First-principles data

LDA gives titania-B a calculated band gap Eg of 2.78 eV. Experimentally, TiO2 (C2/m) has a band gap of 3.0 eV (TiO2 (B), n-type).
PET-OMat-S (machine-learned potential) gives monoclinic SnGe3Se2Te2 (#8) an E_f of -0.20 eV/atom.
GGA-PBE gives a palladium substitutional on cobalt in B20 cobalt monogermanide (#198) (1 in 16) a cell length a of 4.666 angstrom, an average distance from the dopant site to its 13 nearest neighbors of 2.720 angstrom and a change in cell volume per atom of 1.766 %.
rSCAN predicts that a neutral interstitial carbon atom in hexagonal titanium diboride (24-atom cell) has a DOS within ~0.4 eV of EF of 0.175 states/eV per atom.
MACE-MPA-0 (machine-learned potential) predicts that a neutral gallium self-interstitial in trigonal InGa4AlN6 (#156) (36-atom cell, from the pure elements) has a formation energy of 4.86 eV.
optB88-vdW gives the (11-20) facet of rhombohedral PbSnTe3 (#160) (6.5 Å film) (remark: doubtful: it includes the strain energy of another functional's geometry) an E_surf of 0.42 J m-2.
LDA gives the (11-20) facet of trigonal InAl2BP4 (#156) (3.8 Å film) (remark: doubtful: it includes the strain energy of another functional's geometry) an E_surf of 0.53 J m-2.
r²SCAN gives monoclinic ordered Cd0.75Hg0.25Se (#7) an average nearest-neighbor distance around Hg (CN = 4) of 2.681 angstrom.
PW91 gives SrGa2Al2 (C2/m) a DOS within ~0.4 eV of EF of 0.257 states/eV per atom.
r²SCAN predicts that the (10-10) facet of wurtzite cadmium(II) oxide (9.3 Å film) has an ionisation energy of 5.70 eV.
r²SCAN gives the (0001) facet of hexagonal niobium disilicide (4.4 Å film) a DOS within ~0.2 eV of EF of 0.553 states/eV per atom.
GGA-PBEsol gives ScGaAlN3 (Imm2) a V/N of 9.7 A^3/atom.
r2SCAN+rVV10 predicts that the (100) facet of tetragonal ordered AlP0.4As0.6 (#119) (7.9 Å film) has a conduction band minimum below the vacuum level of 4.33 eV.
PBE+D3(BJ) gives a neutral sulfur-site vacancy (site 4 of 7) in monoclinic ordered MoSe0.25S1.75 (#8) (24-atom cell, from the pure elements) a formation energy of 3.41 eV.
GGA-PBE gives an atomically thin sheet of hexagonal ReSTe (#186) (1 layer) (remark: doubtful) a work function of 2.90 eV.
GGA-PBEsol predicts that the (110) surface of B2 YRh (Pm-3m) (4.8 Å film) has a work function of 3.45 eV.
GGA-PBE gives monoclinic Be2Cd4ZnHgSe8 (#8) a harmonic mean of the directional hole effective masses of 0.219 mₑ and a mixing enthalpy with respect to Pm BeCd2ZnSe4 and Pm BeCd2HgSe4 of 2.235 meV/atom.
GGA-PBE gives the (001) facet of monoclinic CoPtNi2Si4 (#11) (7.7 Å film) an E_surf of 1.61 J m-2.
GGA-PBEsol predicts that a (010)-cut slab of ordered PtGe0.5Si0.5 (about 12 Å thick (on the ordered crystal's own axes)) has a work function of 4.76 eV.
WC predicts that a lanthanum substitutional on barium in tetragonal Ba2FeNbO6 (BFN) (#123) (25% La) (remark: not the ground state) has a DOS within ~0.4 eV of EF of 0.267 states/eV per atom, a spin polarization near EF of -46.15 %, a net spin magnetisation per cell of 7.589 μ_B and a maximum local spin moment of 3.280 μ_B.
LDA gives an atomically thin sheet of orthorhombic BN (boron nitride) (#42) (2 layers) a calculated smallest valence-to-conduction band gap at the same k-point of 4.234 eV. In the lab, BN (hexagonal (layered), P63/mmc) shows a smallest direct gap of 6.42 eV (film, 300 K, photocurrent excitation spectroscopy).
revTPSS gives the (110) facet of orthorhombic BaSrF2Cl2 (#74) (8.6 Å film) an ionisation energy of 6.54 eV.
r²SCAN predicts that orthorhombic MgGeCS (#25) has a V/N of 16.7 A^3/atom.
PET-MAD-S 1.6 (machine-learned potential) gives the (100) facet of orthorhombic ordered AlP0.6As0.4 (#44) (5.9 Å film) an E_surf of 0.97 J m-2.
LDA predicts that the (11-20) surface of InGaSbAs (R3m) (4.3 Å film) has an ionisation energy of 5.15 eV.
GGA-PBEsol predicts that Se substituting for S in wurtzite CdS (P63mc) (1 in 18) has a calculated max. energy gap near EF of 1.049 eV and a calculated HOMO-LUMO gap of 1.049 eV. Experimentally, undoped CdS (wurtzite, P63mc) has a band gap of 2.42 eV (at Γ).
GGA-PBE predicts that the (10-11) surface of GeSb2Te4 (R-3m) (3.7 Å film) has a DOS within ~0.2 eV of EF of 0.523 states/eV per atom.
r²SCAN predicts that C substituting for N (next to 1 Al and 3 Ga) in InGaAlN3 (P3m1) (16.7% C) (remark: doubtful) has a net spin magnetisation per cell of 0.304 μ_B and a maximum local spin moment of 0.087 μ_B.
GGA-PBEsol predicts that the (10-10) facet of trigonal NiZnGa2 (#164) (13.3 Å film) has a mean nearest-neighbour distance of 2.365 angstrom, a z_max − z_min of the slab's atomic positions of 11.36 angstrom and a minimum interatomic distance of 2.297 angstrom.
PBE0@PBE gives the (111) facet of fluorite cadmium(II) fluoride (9.5 Å film) a calculated smallest valence-to-conduction band gap at the same k-point of 6.187 eV. As measured, bulk CdF2 (Fm-3m) has a smallest direct gap of 8.7 eV.
r2SCAN+rVV10 predicts that neutral copper on the bromine site (4-fold site) in orthorhombic CsCu2Br3 (#63) (24-atom cell, from the pure elements) (remark: doubtful: it includes the strain energy of another functional's geometry) has a formation energy of 3.33 eV.
PBE+D3(BJ) predicts that a sheet of NbBiCl (P3m1) (3 layers) has a cleaving energy of 0.49 J m-2.